Computed values

Calculations on a nanosheet of rhombohedral WS₂ (1-layer) with r2SCAN+rVV10 yield a computed bandgap of 1.98 eV. In experiments on WS2 (R3m), the optical gap is 2.02 eV (film, 1 layer, photoluminescence band centre).

Calculations on WMoGe2Si2 (C2/m) with rev-vdW-DF2 yield a computed bandgap of 0.00 eV.

Calculations on the (010) surface of SiGe3 (Imm2) (6.5 Å film, hydrogen-capped) with optB86b-vdW yield a computed bandgap of 0.81 eV.

With HSEsol, we obtain for Mg2Cd2SnSiO8 (Imm2) a computed bandgap of 2.93 eV.

Calculations on the (11-20) surface of YScO3 (P3m1) (7.1 Å film) with HSEsol yield a computed bandgap of 4.19 eV. Measurements on YScO3 (phase not stated) find a band gap of 5.8 eV (film, co-sputtered on Ge).

Calculations on the GaInAs₂(112̄0) surface (P3m1, no. 156) (film thickness 6.3 Å) with r2SCAN+D3(BJ) yield a computed bandgap of 1.12 eV. Experimentally, bulk Ga0.5In0.5As (alloy, F-43m) has a band gap of 0.75 eV.

Calculations on CsCl-type PdMn with r2SCAN (remark: not the ground state) yield a computed bandgap of 0.00 eV. Measurements on PdMn (P4/mmm) find a band gap of 0 eV (metallic, no gap).

With HSE06@PBE, we obtain for Nb₂LiNaO₆ (R3, no. 146) a computed bandgap of 5.14 eV.

Calculations on Sb₂BiBrI₂ (P2₁, no. 4) with LDA (remark: doubtful: the gap is so narrow that the bands may be crossed or inverted) yield a computed bandgap of 0.07 eV.

With r2SCAN, we obtain for the TiCo(110) surface (Pm3̄m, no. 221) (film thickness 6.2 Å) (remark: doubtful) a computed bandgap of 0.00 eV. As measured, bulk TiCo (Pm-3m) has a band gap of 0 eV (a metal, no gap).

Calculations on the 6R-CaSi₂(112̄0) surface (film thickness 3.9 Å) with PBE+D3 yield a computed bandgap of 0.00 eV. When bulk CaSi2 (6-layer polytype, R-3m) is measured, the band gap is 0 eV (metallic, no gap).

With HSE06, we obtain for a nanosheet of GeSb₂Se₂Te₂ (R3m, no. 160) (1-layer) a computed bandgap of 0.85 eV.

With PBEsol, we obtain for the (110) surface of GaSnTe2 (P4/mmm) (12.2 Å film) a computed bandgap of 0.00 eV.

Calculations on W3MoS6Te2 (Pm) with PW91 yield a computed bandgap of 0.62 eV.

With PBE0@PBE, we obtain for the HfOS(001) surface (P2₁3, no. 198) (film thickness 8.4 Å) a computed bandgap of 4.04 eV.

With PBEsol, we obtain for the BiIn(001) surface (P4/nmm, no. 129) (film thickness 14.7 Å) a computed bandgap of 0.00 eV.